Task: estimate the SOGGA result for LiNaBi2Te4 (Imma) (Imma order with 62% unlike pairs) (remark: doubtful: it includes the strain energy of another functional's geometry).
Answer: E_form -0.4 eV atom⁻¹

Task: estimate the PBEsol result for Pt3Ni4 (C2/m, monoclinic).
Answer: E_form -0.1 eV atom⁻¹

Task: estimate the r2SCAN result for AgPbSeF (P4/nmm, tetragonal).
Answer: E_form -1.2 eV atom⁻¹

Q: What does PET-OMat-S (machine-learned potential) give for CoBiS3 (C2/m, monoclinic) (remark: doubtful: it includes the strain energy of another functional's geometry)?
A: The E_form is -0.3 eV atom⁻¹.

Task: estimate the RPA@r2SCAN result for CaHfN2 (I41/amd).
Answer: E_form -1.6 eV atom⁻¹

Q: What does OFR2 give for Nb5Al2C2N (R-3m) (remark: doubtful: it includes the strain energy of another functional's geometry)?
A: The E_form is -0.7 eV atom⁻¹.

Task: estimate the MACE-MPA-0 (machine-learned potential) result for Ni2Pd2Au3In2 (P-1, triclinic) (ordered, space group P-1, 43% unlike pairs).
Answer: E_form -0.2 eV atom⁻¹

Task: estimate the BEEF-vdW result for WCr4 (I4/m, tetragonal) (remark: doubtful: it includes the strain energy of another functional's geometry).
Answer: E_form 0.1 eV atom⁻¹

Q: What does PET-OMat-S (machine-learned potential) give for Mg2Cu3Si (R-3m, rhombohedral)?
A: The E_form is -0.2 eV atom⁻¹.

Task: estimate the vdW-DF-C09 result for Mn2Rh3As (P-3m1, trigonal).
Answer: E_form -0.2 eV atom⁻¹

Q: What does PET-OMat-S (machine-learned potential) give for Hf2PtNi (P21/m)?
A: The E_form is -0.8 eV atom⁻¹.

Task: estimate the MACE-MPA-0 (machine-learned potential) result for CdS (P3m1, trigonal).
Answer: E_form -0.6 eV atom⁻¹
When CdS (wurtzite, P63mc) is measured, the formation enthalpy is -35.7 kcal/mol (298 K).

Q: What does r2SCAN give for Ni3Pt5Si4 (I-42m, tetragonal) (ordered, space group I-42m, 42% unlike pairs)?
A: The E_form is -0.6 eV atom⁻¹.

Q: What does PBEsol give for CaMn2O3 (Cmmm, orthorhombic)?
A: The E_form is -1.9 eV atom⁻¹.

Task: estimate the r2SCAN result for 1T-PdS2 (remark: doubtful: it includes the strain energy of another functional's geometry).
Answer: E_form -0.2 eV atom⁻¹
Measurements on PdS2 (Pbca) find a formation enthalpy of -19.4 kcal/mol (298 K).

Q: What does r2SCAN give for Mg3TaAu4 (P4/mmm, tetragonal)?
A: The E_form is -0.4 eV atom⁻¹.

Q: What does LDA give for SrAg2C2O6 (P-3, trigonal) (remark: doubtful: it includes the strain energy of another functional's geometry)?
A: The E_form is -1.6 eV atom⁻¹.

Task: estimate the r2SCAN result for PdPt6 (C2/m, monoclinic).
Answer: E_form 0.0 eV atom⁻¹

Q: What does optB86b-vdW give for V3Fe (Pm-3n, cubic) (remark: doubtful: it includes the strain energy of another functional's geometry)?
A: The E_form is -0.2 eV atom⁻¹.

Q: What does SCAN+rVV10 give for TiSnPtSe6 (P312, trigonal)?
A: The E_form is -0.6 eV atom⁻¹.

Task: estimate the HSE06 result for AuSn4 (I41/a, tetragonal) (remark: doubtful: it includes the strain energy of another functional's geometry).
Answer: E_form 0.0 eV atom⁻¹
When AuSn4 (phase not stated) is measured, the formation enthalpy is -9.25 kcal/mol, or -0.0802 eV/atom (298.15 K).

Q: What does RPA@PBEsol give for MoSi3C4 (Fmm2, orthorhombic) (ordered Aem2 structure) (remark: doubtful: it includes the strain energy of another functional's geometry)?
A: The E_form is 0.2 eV atom⁻¹.

Q: What does LAK give for B2 ScRh?
A: The E_form is -1.1 eV atom⁻¹.
Experimentally, it has a formation enthalpy of -189 kJ/mol.

Q: What does optB86b-vdW give for Ag2ScAlO4 (P2/m)?
A: The E_form is -2.3 eV atom⁻¹.

Task: estimate the HSE06 result for Fe4IrMnSi2 (P-4m2, tetragonal) (remark: doubtful: it includes the strain energy of another functional's geometry).
Answer: E_form -0.1 eV atom⁻¹

Q: What does r2SCAN+D3(BJ) give for LuZrSi2 (Amm2, orthorhombic)?
A: The E_form is -0.9 eV atom⁻¹.

Task: estimate the PBEsol result for ordered Pt3In0.5Al0.5 (P4/mmm, tetragonal).
Answer: E_form -0.5 eV atom⁻¹

Task: estimate the PBEsol result for KGaSiS4 (I-4, tetragonal).
Answer: E_form -0.9 eV atom⁻¹

Task: estimate the PBEsol result for wurtz-stannite Cu2FeSiSe4 (remark: not the ground state).
Answer: E_form -0.2 eV atom⁻¹

Q: What does SCAN give for ScHfRuIn (P4mm, tetragonal)?
A: The E_form is -0.7 eV atom⁻¹.

Task: estimate the PBEsol result for C40 NbSi2.
Answer: E_form -0.7 eV atom⁻¹
Experimentally, NbSi2 (P6222) has a formation enthalpy of -32.1 kcal/mol (298 K).

Task: estimate the WC result for TiRhCoZn (F-43m, cubic) (remark: doubtful: it includes the strain energy of another functional's geometry).
Answer: E_form -0.6 eV atom⁻¹